Simulation summary

Within TPSS, L12 Pt3Fe (remark: not the ground state) is found to have a largest atomic spin magnetic moment of 3.183 Bohr magnetons. As measured, it has an ordered moment of 3.3 μB (for Fe, neutron diffraction). The (11-20) surface plane of Mg1 Ni1 O2 (R-3m) (8.9 Å film) was studied in DFT (PBEsol), where its largest atomic spin magnetic moment equals 1.511 Bohr magnetons. Within DFT (PBE), v_Ga[0] (site 3 of 4) in Al3 As7 Ga4 (Cm) (42-atom cell) is found to have a largest atomic spin magnetic moment of 0.117 Bohr magnetons. S4 Se2 Ti2 V1 (P3m1) was studied in hybrid DFT (HSE06), where its largest atomic spin magnetic moment equals 1.114 Bohr magnetons. Within DFT (PBE), PbFCl-type GdOBr (P4/nmm) is found to have a largest atomic spin magnetic moment of 6.772 Bohr magnetons. manganic oxide (Ia-3) was studied in PBEsol+U, where its largest atomic spin magnetic moment equals 4.010 Bohr magnetons. As measured, Mn2O3 (Pbca) has an ordered moment of 3.3 μB (for Mn, 2 K, neutron powder diffraction). Within DFT (PBE), Ga_Hg in a sheet of mercury(II) sulfate (1 in 4) (remark: doubtful) is found to have a largest atomic spin magnetic moment of 0.460 Bohr magnetons. Eu3LuHg2Cd2 (P-4m2) was studied in DFT (PBE), where its largest atomic spin magnetic moment equals 6.617 Bohr magnetons and its ΔH_mix relative to Eu2HgCd (Fm-3m) and Lu2HgCd (Fm-3m) equals 14.60 meV/atom. Cd1 Cu1 F4 (I4/mcm) was studied in hybrid DFT (HSE06), where its largest atomic spin magnetic moment equals 0.819 Bohr magnetons. Within DFT (PBEsol), NaFeO2 (P41212) is found to have a largest atomic spin magnetic moment of 3.442 Bohr magnetons. As measured, NaFeO2 (β, Pna21) has an ordered moment of 4.2 μB (for Fe, 290 K). Within DFT (PBEsol), the (001) surface plane of Ga1 S8 V4 (F-43m) (4.9 Å film) is found to have a largest atomic spin magnetic moment of 0.740 Bohr magnetons. Within LAK, F12 Mn1 Sb2 (P-1) is found to have a largest atomic spin magnetic moment of 4.623 Bohr magnetons.